When MgCuSb (F-43m) is measured, the volume is 19.55 Å³/atom (diffraction). According to DFT-r2SCAN, half-Heusler MgCuSb (F-43m) has a cell volume per atom of 20 Å³ per atom. At the r²SCAN+rVV10 level, hexagonal EuBr2F (P63/mmc, No. 194) shows a cell volume per atom of 24 Å³ per atom. According to r²SCAN+rVV10, TiTaSe (P4/nmm) has a cell volume per atom of 18 Å³ per atom. According to r²SCAN+rVV10, a disordered solid solution of B0.875Al0.125N (P63/mmc, No. 194) (remark: The cell didn't keep the structure that is given, since its atoms moved up to 1.1 Å from their sites, so its values are those of a distorted form) has a cell volume per atom of 9 Å³ per atom. At the r²SCAN+U level, a disordered solid solution of La2NiPt0.75Mn0.25O6 (P21/c, No. 14) shows a cell volume per atom of 12 Å³ per atom. At the r²SCAN+rVV10 level, a disordered solid solution of Pb0.745Ba0.255S (Fm-3m, No. 225) shows a cell volume per atom of 28 Å³ per atom. According to DFT-r2SCAN, a disordered solid solution of La3Ir0.875Ta0.125O7 (Cmcm, No. 63) has a cell volume per atom of 15 Å³ per atom. As measured, CoMoTeO6 (P21212) has a volume of 13.10 Å³/atom (diffraction). At the r²SCAN+U+rVV10 level, orthorhombic CoMoTeO6 (P21212, No. 18) shows a cell volume per atom of 13 Å³ per atom.